Crystal; Space group; Case; Method; Remark; Result; experimental value
alpha-Ta2C; #164; rich: C; r2SCAN; -; "surface energy of the most stable facet and termination in the C-rich limit 3.13 J/m^2; Φ (lowest-energy face, lowest-energy termination, C-rich limit) 4.95 eV"; -
BaVO2(PO4); #14; -; r2SCAN; -; bulk elastic modulus 73 GPa; -
NaSrTiTaN4; #129; -; HSE06; -; calculated min. direct gap 1.34 eV; -
Li3La3Sb4; I-43d; -; r2SCAN; -; net magnetic moment μ 0.0 μB/atom; -
CrTaO4; #109; -; r2SCAN+rVV10; -; "modulus of rigidity 113 GPa; Young's modulus (Y) 294 GPa"; CrTaO4 (alloy, P42/mnm): shear modulus = 107 GPa, Young's modulus = 268 GPa
Al2O3; C2/c; -; PBEsol; -; net magnetic moment μ 0.0 μB/atom; -
GeSeS; #14; -; r2SCAN+rVV10; -; cell volume per atom 26 A^3/atom; -
MnRu2Te; #225; -; r2SCAN; -; cell volume per atom 15 A^3/atom; -
CuHgBeInTe4; #82; -; HSE06; -; E_f -0.4 eV/atom; -
MgAl2GeO6; #146; -; r2SCAN; -; calculated min. direct gap 5.37 eV; -
Cu2Mg10Zn13Te24; #6; -; r2SCAN; -; cell volume per atom 30 A^3/atom; -
CsSm2CuSe4; Cmcm; (131) surface; r2SCAN+rVV10; -; surface energy σ 0.6 J/m^2; -
LiAl16Te8S16(021) slab; #8; -; r2SCAN; perhaps lowered by a distortion; surface energy σ 0.5 J/m^2; -
Fe5SiB2; #140; -; r2SCAN; -; "D_calc 6.92 g/cm^3; formation energy with respect to competing phases -3 meV atom⁻¹; cohesive energy 5.31 eV/atom; density of states at the Fermi energy 0.52 per eV per atom"; -
Sn2Se3; C2/m; (401) surface; r2SCAN+rVV10; -; surface energy σ 0.2 J/m^2; -
Ba5Au6; #65; -; r2SCAN; -; cell volume per atom 33 A^3/atom; -
KWO3; Pm-3m; -; r2SCAN+rVV10; -; bulk elastic modulus 231 GPa; -
Sr15HgSn8O32(001) slab; #6; -; r2SCAN; -; surface energy σ 0.8 J/m^2; -
Ca4NiHf3O12; #2; -; r2SCAN; -; net magnetic moment μ 0.0 μB/atom; -
V2Tc; #65; -; r2SCAN; -; "D_calc 8.23 g/cm^3; cohesive energy 5.52 eV/atom; density of states at the Fermi energy 0.551 per eV per atom"; -
K3Sc4Te8; #194; -; r2SCAN+rVV10; -; E_f -1.4 eV/atom; -
Ti3NbO6; #146; -; r2SCAN; -; bulk elastic modulus 225 GPa; -
CsSc6NiIr5Al2Te2; #115; -; r2SCAN; -; cell volume per atom 21 A^3/atom; -
ZrRhSb; #62; -; r2SCAN; -; net magnetic moment μ 0.0 μB/atom; -
WFe39Co2Si12As4; #35; -; r2SCAN; -; E_f -0.2 eV/atom; -
Sn7Ge3O20; #65; -; HSE06; -; "calculated min. direct gap 2.99 eV; calculated fundamental gap including spin–orbit effects 2.99 eV; D_calc 6.79 g/cm^3; formation energy with respect to competing phases 29 meV atom⁻¹"; -
AcRuO3; #62; -; r2SCAN; -; "D_calc 9.54 g/cm^3; formation energy with respect to competing phases 54 meV atom⁻¹; cohesive energy 6.04 eV/atom; density of states at the Fermi energy 0.45 per eV per atom"; -
RaPdSi(001) slab; #62; -; r2SCAN; -; surface energy σ 0.5 J/m^2; -
Ti5WO13; #10; -; HSE06; -; calculated energy band gap 2.5 eV; -
Ag2Hg2SiSeS4; #1; -; r2SCAN; -; E_f -0.3 eV/atom; -
LiLaOTe; #129; -; r2SCAN+rVV10; -; "D_calc 5.62 g/cm^3; formation energy with respect to competing phases -2 meV atom⁻¹; cohesive energy 5.33 eV/atom"; -
BaW3ReN5; #99; -; r2SCAN+rVV10; -; "D_calc 11.90 g/cm^3; formation energy with respect to competing phases 104 meV atom⁻¹; cohesive energy 6.53 eV/atom; density of states at the Fermi energy 0.22 per eV per atom"; -